Simulation summary

Task: estimate the DFT (r2SCAN) result for trigonal K₃BiAs₆Se₁₂ (P-3).
Answer: r2SCAN electronic dielectric constant 7.52

Task: estimate the DFT (PBEsol) result for monoclinic Bi₃Se₂S₂ (C2/m).
Answer: shear elastic modulus 7 GPa and E-modulus 21 GPa

Q: What does DFT (r2SCAN) give for BaCuScS3 (Cmcm)?
A: The shear elastic modulus is 39 GPa and the E-modulus is 98 GPa.

Task: estimate the DFT (r2SCAN) result for tetragonal CoBe₃ (P4/mmm).
Answer: V/N 8.3 Å³/atom

Q: What does hybrid DFT (HSE06) give for CaTaO2N (Pnma)?
A: The calculated direct band gap is 1.85 eV, the D_calc is 7.30 g cm⁻³ and the energy relative to the most stable decomposition products is 63 meV/atom.
As measured, CaTaO2N (Pnma) has a band gap of 2.4 eV (orthorhombic perovskite, powder, diffuse reflectance).

Task: estimate the r2SCAN+rVV10 result for monoclinic Ca₂Pd₂Sn (C2/c).
Answer: enthalpy of formation -0.81 eV per atom

Q: What does hybrid DFT (HSE06) give for VSb3C8N8H20F24 (P1)?
A: The calculated energy band gap is 4.55 eV.

Q: What does r2SCAN+rVV10 give for Ba2SnTe3 (Pnma)?
A: The magnetization M is 0.00 μB/atom.

Q: What does r2SCAN+rVV10 give for tetragonal CaCd₃O₄ (I4/mmm)?
A: The enthalpy of formation is -1.82 eV per atom.

Q: What does a hybrid's calculation of manganese's light (HSE06 ΔSCF on r2SCAN+U's structure, scaled to measurement) give for wurtsalt ZnZrN2 (P3m1)?
A: The Mn²⁺ emission energy is 1.761 eV.

Task: estimate the DFT (r2SCAN) result for cubic Zr₃TaN₄ (Pm-3m).
Answer: elongation of the Wulff shape 1, Wulff shape flatness 1, area fraction of the dominant facet family in the Wulff shape 81 %, Wulff-averaged surface energy 1.66 J/m² and nanoparticle formation energy (size 5 nm) -1.516 eV per atom

Q: What does DFT (r2SCAN) give for orthorhombic Ti₂MoSi₆ (C222)?
A: The mean formation energy of a set of vacancies is 2.38 eV.

Task: estimate the DFT (r2SCAN) result for the (01-12) surface of trigonal YZr₂N₃ (P-3m1) (slab: large).
Answer: E_ads(O) from r2SCAN -1.128 eV

Q: What does DFT (r2SCAN) give for the (001) surface of orthorhombic Dy₃Rh₂Ga₉ (Immm) (remark: on (001), with the saddle 0.56 eV below the gas)?
A: The H₂O dissociation barrier starting from the gas-phase molecule at the r2SCAN level is 0.00 eV.

Q: What does DFT (r2SCAN) give for the (210) surface of cubic MgIn₂S₄ (Fd-3m)?
A: The surface energy γ is 0.58 J/m².

Task: estimate the DFT (r2SCAN) result for tetragonal Cu₂InGaSe₄ (I-42m).
Answer: V/N 23.1 Å³/atom

Task: estimate the r2SCAN+rVV10 result for LaZn3Ge (Cmcm).
Answer: shear elastic modulus 49 GPa and E-modulus 123 GPa

Task: estimate the the study of doping limits (r2SCAN, against HSE06's band edges) result for monoclinic AgAuS₂ (C2/m).
Answer: EC − EF at the n-type doping limit -0.74 eV and VBM-referenced Fermi energy at the hole-doping limit -0.15 eV

Q: What does DFT (r2SCAN) give for rhombohedral Sc₂Ni₃Ir (R-3m)?
A: The enthalpy of formation is -0.63 eV per atom.

Q: What does DFT (r2SCAN) give for orthorhombic Sc₃As₂Se (Immm)?
A: The elongation of the Wulff shape is 1, the Wulff shape flatness is 1.02, the Wulff-averaged surface energy is 0.68 J/m², the nanoparticle formation energy (size 5 nm) is -1.596 eV per atom and the equilibrium crystal shape (ECS) sphericity Ψ is 0.81.

Q: What does DFT (r2SCAN) give for the (111) surface of C15 CaIr₂ (Fd-3m) (remark: on (111), next to Ir)?
A: The dissociation barrier of adsorbed N₂ (r2SCAN) is 2.03 eV, the N₂ dissociation barrier starting from the gas-phase molecule at the r2SCAN level is 0.56 eV and the ETS for N₂ dissociation in r2SCAN is 0.563 eV.

Task: estimate the r2SCAN+rVV10 result for Th7Te12 (P-6).
Answer: V/N 31.1 Å³/atom

Task: estimate the DFT (r2SCAN) result for orthorhombic SrAl₂O₄ (Cmcm).
Answer: magnetization M 0.00 μB/atom

Task: estimate the r2SCAN+rVV10 result for the (110) surface of monoclinic PdGa₁₅Ge₄Sb₈Te₄ (Cm).
Answer: surface energy γ 0.77 J/m²

Task: estimate the r2SCAN+rVV10 result for the (111) surface of tetragonal Hf₂NbGe₂ (P4/mbm).
Answer: work function Φ 4.30 eV

Q: What does r2SCAN+rVV10 give for tetragonal MgAl₈ (I4/mmm)?
A: The V/N is 16.5 Å³/atom.

Q: What does r2SCAN+rVV10 give for the (10-14) surface of rhombohedral ScInSe₃ (R3m)?
A: The surface energy γ is 0.68 J/m².

Task: estimate the DFT (r2SCAN) result for a neutral neodymium vacancy defect (Vac_{Nd}) in orthorhombic Nd₁₁Ir₄In₉ (Cmmm) (Nd-rich).
Answer: ΔEf 1.89 eV

Q: What does r2SCAN+rVV10 give for tetragonal Cd₅Al₂Te₈ (I-4m2)?
A: The D_calc is 5.44 g cm⁻³, the energy relative to the most stable decomposition products is 15 meV/atom and the atomization energy per atom is 2.78 eV per atom.

Task: estimate the r2SCAN+rVV10 result for Ag8Cd4CoSn3Se12S4 (Cm).
Answer: enthalpy of formation -0.34 eV per atom

Task: estimate the DFT (r2SCAN) result for the (11-20) surface of Y4Zn3In (R-3m).
Answer: molecular NH₃ adsorption energy (DFT, r2SCAN) -1.07 eV

Task: estimate the DFT (r2SCAN) result for a neutral oxygen vacancy defect (Vac_{O}) in rhombohedral ZnScGaO₄ (R3m) (O-rich).
Answer: ΔEf 4.46 eV